First-principles data

When trigonal Hf$_{2}$NbO$_{6}$ (space group P$\bar{3}$m1) is calculated with TPSS, the theoretical bandgap is 0.0 eV.
When orthorhombic CuGaSeTe (space group I2$_{1}$2$_{1}$2$_{1}$) is calculated with revPBE, the cell volume per atom is 27 Å³/atom.
When rock-salt ZrN (space group Fm-3m) (+2.4% biaxial strain in the (001) plane) is calculated with WC, the density of states within about 0.2 eV of the Fermi energy is 0.339 states/eV per atom, the mean magnitude of the group velocity on the Fermi surface is 9.923 10⁵ m/s, the strain energy per atom is 26.00 meV per atom and the average in-plane stress (σ$_{xx}$ + σ$_{yy}$)/2 (tensile > 0) is 13.19 GPa.
We ran MS2 on cubic spinel NiCo$_{2}$O$_{4}$ (remark: doubtful: it includes the strain energy of another functional's geometry) and found that its E$_{form}$ is -1.4 eV/atom.
When rhombohedral TiNbCSi (space group R3m) (at 10 GPa) is calculated with r2SCAN meta-GGA, the density of states within about 0.2 eV of the Fermi energy is 0.548 states/eV per atom and the mean magnitude of the group velocity on the Fermi surface is 4.515 10⁵ m/s.
We ran DFT (PBEsol) on Hg2SeTe (space group P3m1) (+2.4% uniaxial strain along [11-20]) and found that its cell volume per atom is 32 Å³/atom.
We ran WC on TaNb2CN2 (space group P-6m2) (+4.5% biaxial strain in the (0001) plane) and found that its density of states within about 0.2 eV of the Fermi energy is 0.447 states/eV per atom.
When a sheet of Sn$_{3}$PbO$_{4}$ (+0.8% uniaxial strain in its plane, at right angles to a shortest lattice vector) is calculated with optB86b-vdW (remark: doubtful), the EA is 2.9 eV.
We ran LAK on tetragonal La$_{2}$PdSiO$_{6}$ (space group P4/mmm) (remark: doubtful: it includes the strain energy of another functional's geometry) and found that its E$_{form}$ is -2.7 eV/atom.
When trigonal TaTi$_{2}$C$_{3}$ (space group P$\bar{3}$m1) is calculated with DFT (PBE) (remark: doubtful: it includes the strain energy of another functional's geometry), the E$_{form}$ is -0.9 eV/atom.
When tetragonal SrZn$_{2}$Sb$_{2}$ (space group P$\bar{4}$m2) is calculated with DFT (PBE), the cell volume per atom is 28 Å³/atom. In the lab, SrZn2Sb2 (P-3m1) shows a volume of 27.06 Å³/atom (diffraction).
We ran HSE06@PBE on orthorhombic NaZnHBr$_{2}$ (space group Pmmm) (at 5 GPa) and found that its theoretical bandgap is 2.6 eV.